Computed values

At the DFT-PBEsol level, Rb2Se3 (space group Cmc2_1) shows an atomic volume of 32.2 Å³ per atom. When Rb2Se3 (Cmc21) is measured, the volume is 34.02 Å³/atom (diffraction). At the DFT (LDA) level, GeSi2C2Sn (space group Imm2) (+0.75% biaxial strain in the (010) plane) shows an atomic volume of 14.7 Å³ per atom. According to DFT-PBE, Ge3Si3N8 (space group Pm) (-0.8% biaxial strain in the (001) plane) has an atomic volume of 11.5 Å³ per atom. According to AM05, Sr2HfZrS2O4 (space group I4/m) has an atomic volume of 17.0 Å³ per atom. At the PET-OMat-S (machine-learned potential) level, AlCo2Ni (space group P2_1/m) shows an atomic volume of 11.5 Å³ per atom. At the PET-OMat-S+D3(BJ) (machine-learned potential) level, K2SrH2Br2 (space group P4/mmm) (at 4 GPa) shows an atomic volume of 25.7 Å³ per atom. According to PBE+U, Li3Co4NbO8 (space group C2/m) has an atomic volume of 9.7 Å³ per atom. According to DFT (LDA), fluorite-type CoSi2 (space group Fm-3m) (+3% uniaxial strain along [111]) has an atomic volume of 12.5 Å³ per atom. In experiments on unstrained CoSi2 (Fm-3m), the volume is 12.87 Å³/atom (diffraction). According to DFT-PBE, NbMnP (space group Pnma) has an atomic volume of 13.1 Å³ per atom. At the DFT-PBEsol level, B2PN (space group P-4m2) shows an atomic volume of 8.6 Å³ per atom. At the WC level, Hg2SeTe (space group P3m1) shows an atomic volume of 31.9 Å³ per atom. According to PBE+D3(BJ), In2GaSbAs2 (space group P3m1) has an atomic volume of 28.6 Å³ per atom. According to PBE+U, Ho4GdGa9Al6 (space group R-3m) has an atomic volume of 19.3 Å³ per atom. According to MACE-MPA-0 (machine-learned potential), tellurium (space group Pm-3m) (+1.5% biaxial strain in the (110) plane) has an atomic volume of 33.0 Å³ per atom. When unstrained Te (P3121) is measured, the volume is 34.00 Å³/atom (diffraction). At the DFT-PBEsol level, Fe3AlH (space group Pm-3m) shows an atomic volume of 9.6 Å³ per atom. At the DFT-PBEsol level, NiRu (space group R-3m) shows an atomic volume of 12.0 Å³ per atom. According to DFT-PBE, Bi2MnFeO6 (space group P4/mmm) has an atomic volume of 11.6 Å³ per atom. At the DFT-PBEsol level, lanthanum dititanate pyrochlore (+1.5% uniaxial strain along [110]) shows an atomic volume of 12.7 Å³ per atom. Measurements on unstrained La2Ti2O7 (P21) find a volume of 12.65 Å³/atom (diffraction). According to DFT-PBE, RuCo4Si10 (space group R-3m) (-1.5% uniaxial strain along [0001]) has an atomic volume of 13.2 Å³ per atom. At the DFT-PBEsol level, Pb3Sb (space group Pmmm) shows an atomic volume of 29.4 Å³ per atom. At the r2SCAN+D3(BJ) level, SrBaTi2O6 (space group P4/mmm) (+1% biaxial strain in the (001) plane) shows an atomic volume of 12.4 Å³ per atom. According to MEAM (force field), bcc iron (+2.25% uniaxial strain along [110]) has an atomic volume of 11.9 Å³ per atom. Experimentally, unstrained Fe (Im-3m) has a volume of 11.78 Å³/atom (diffraction). According to DFT (LDA), GaAlSb2 (space group P3m1) has an atomic volume of 28.0 Å³ per atom. At the DFT-PBEsol level, L12 LaPb3 shows an atomic volume of 29.0 Å³ per atom. In the lab, it shows a volume of 30.16 Å³/atom (diffraction).